At the DFT (LDA) level, As1 Cd2 P3 Sn2 in C2, no. 5 (remark: doubtful: the gap is so narrow that the bands may be inverted) shows an orientationally averaged effective hole mass (harmonic average) of 0.066 m_0.

According to HLE16, tantalum(V) nitride (Ta3N5) in Cmcm, no. 63 has an ε∞ (isotropic average) of 11.22 and a zero-frequency electronic refractive index (directional average) of 3.350.

According to DFT-PBEsol, Ag1 Li1 Te2 Zn1 in P3m1, no. 156 has an E_form of -0.37 eV/atom.

According to hybrid DFT (HSE06), C2 Nb4 Si1 Sn1 in P-6m2, no. 187 has a DOS within ~0.2 eV of EF of 0.391 states/eV per atom.

At the PET-OMat-S (machine-learned potential) level, B1 N1 Ti2 in Cmcm, no. 63 ([100]–[010] shear strain: +1.5%) shows an E_strain of 0.928 meV per atom and a shear component of the stress tensor of 2.030 GPa.

According to DFT-PBEsol, Al1 Mn4 Zn1 in Cmmm, no. 65 has a Debye temperature from elastic constants of 599.5 K.

At the DFT-PBEsol level, Ag3 In1 in Pmmm, no. 47 shows a computed Eg of 0.00 eV.

At the hybrid DFT (HSE06) level, Ba1 Se2 Te1 in P4mm, no. 99 (-2% isotropic strain within the (001) plane) shows a computed Eg of 0.00 eV.

At the hybrid DFT (HSE06) level, MgCd3O4 in P-43m (+1.5% uniaxial strain along [110]) shows a V/N of 15.1 Å3/atom.

According to hybrid DFT (HSE06), TiMnRhSn in F-43m has a V/N of 14.6 Å3/atom.

According to r2SCAN+SOC, Hf1 P2 V3 in I4mm, no. 107 (+1.5% isotropic strain within the (110) plane) has a DOS within ~0.2 eV of EF of 0.742 states/eV per atom, an E_strain of 8.843 meV per atom and a mean in-plane stress (negative in compression) of 6.491 GPa.

At the DFT (r2SCAN) level, Cd1 Co1 O1 S1 in P4/nmm, no. 129 (remark: doubtful: the run may have ended in a false, metastable or unconverged electronic or spin state; without LO-TO splitting) shows a maximum zone-center phonon frequency (no LO-TO splitting) of 608 cm⁻¹.

According to DFT-PBEsol, barium indate (Ba2In2O5) in Ima2, no. 46 has a cell parameter a of 16.53 Å, a unit cell dimension b of 6.135 Å, a cell length c of 5.955 Å, a volumetric mass density of 6.426 g/cc and an avg. NN distance rNN of 2.208 Å. Experiment gives it a = 16.754, b = 6.105, c = 5.973 Å (diffraction, on the paper's own axes).

At the DFT (r2SCAN) level, Al1 Cu1 Ni1 Ti1 in F-43m, no. 216 (at a pressure of 8 GPa) shows a DOS within ~0.2 eV of EF of 0.458 states/eV per atom and a Fermi velocity averaged over the Fermi surface of 3.352 10⁵ m/s.

According to MACE-MPA-0 (machine-learned potential), Heusler HfCo2Ga (remark: without LO-TO splitting) has a maximum zone-center phonon frequency (no LO-TO splitting) of 202 cm⁻¹.

At the DFT (r2SCAN) level, P1 S2 Y3 in P-3m1, no. 164 shows a DOS within ~0.2 eV of EF of 0.360 states/eV per atom, a direction-averaged Drude plasma frequency of 5.676 eV, a basal-plane Drude plasma energy ħω_p of 5.736 eV, a Drude plasma energy ħω_p along the c axis of 5.555 eV, a ρ0λ averaged over transport directions of 13.42 10⁻¹⁶ Ω m² and a basal-plane ρλ of 13.01 10⁻¹⁶ Ω m².

At the PET-OMat-S (machine-learned potential) level, Sc3Ti2GaCo6 in Immm shows a GH of 55.09 GPa, an E_VRH of 145.9 GPa, a maximum zone-centre vibrational frequency of the computational cell of 312.0 cm⁻¹, an E_mix (ref. ScTiCo2 and ScGaCo2, both Fm-3m) of -9.024 meV per atom, a ν_VRH of 0.324 and a vL (polycrystal) of 5.700 km/s.

According to SevenNet-l3i5 (machine-learned potential), As2 Cd2 Cs1 Rb1 in P-3m1, no. 164 has an E_form of -0.42 eV/atom.

According to hybrid DFT (HSE06), As2 Ca1 Ni2 Y1 in P-3m1, no. 164 has a DOS within ~0.2 eV of EF of 0.202 states/eV per atom.

According to DFT-PBEsol, Mg1 Rh1 Sc1 Sn1 in F-43m, no. 216 (remark: doubtful) has a Fermi velocity averaged over the Fermi surface of 5.915 10⁵ m/s.

At the PET-OMAD-S (machine-learned potential) level, WSnO4 in Pnna (+1.5% biaxial strain in the (100) plane) shows a V/N of 13.9 Å3/atom. In the lab, unstrained WSnO4 (Pnna) shows a volume of 13.65 Å³/atom (diffraction).

At the DFT-PBEsol level, Ga1 In1 Sc2 Sr2 in Imma, no. 74 shows a DOS within ~0.4 eV of EF of 0.737 states/eV per atom, a GH of 19.10 GPa, an E_VRH of 48.97 GPa, a maximum zone-centre vibrational frequency of the computational cell of 230.7 cm⁻¹, an E_mix (ref. SrScIn and SrScGa, both P4/nmm) of 5.953 meV per atom and a ν_VRH of 0.282.

At the DFT (r2SCAN) level, SrCaNI in R3m shows a conduction-band effective mass of 0.53 m_0.

According to DFT-PBEsol, NaLiZnTe2 in P3m1 has a bulk modulus of 28 GPa.

At the TM level, Cd4 Hg2 S1 Te5 in P3m1, no. 156 shows an E_form of -0.24 eV/atom.

At the hybrid DFT (HSE06) level, Hg1 Na2 S1 Se3 Si1 in Cm, no. 8 shows an E_form of -0.78 eV/atom.

According to DFT (r2SCAN), C6 Hf2 Ta3 W1 in P-3m1, no. 164 has a volumetric mass density of 14.05 g/cc, an avg. NN distance rNN of 2.236 Å, a cell parameter a of 3.184 Å, a cell length c of 15.56 Å and a mean W-site bond distance (CN = 6) of 2.208 Å.

According to DFT-PBEsol, Ag1 Bi1 O2 in R-3m, no. 166 has a V/N of 18.1 Å3/atom.

According to DFT (r2SCAN), ordered Ga0.4Al0.6N in I4/mmm, no. 139 (at a pressure of 6 GPa) (remark: doubtful: the result may have an error that comes from the set-up or the analysis) has a lowest q = 0 optical phonon frequency ν_opt (minus sign if imaginary) of 146.2 cm⁻¹.

At the DFT (r2SCAN) level, Ga2 In5 Sb7 in I-4m2, no. 119 shows a V/N of 33.4 Å3/atom.

According to PET-OMat-S (machine-learned potential), Cd3ZnS3Te in P3m1 (+3% biaxial strain in the (0001) plane, other dimensions held) has a lowest q = 0 optical phonon frequency ν_opt (minus sign if imaginary) of 29.89 cm⁻¹.

At the DFT-PBEsol level, 2-manganese tetraphosphide (+1% isotropic strain within the (010) plane) shows a lowest q = 0 optical phonon frequency ν_opt (minus sign if imaginary) of 160.8 cm⁻¹.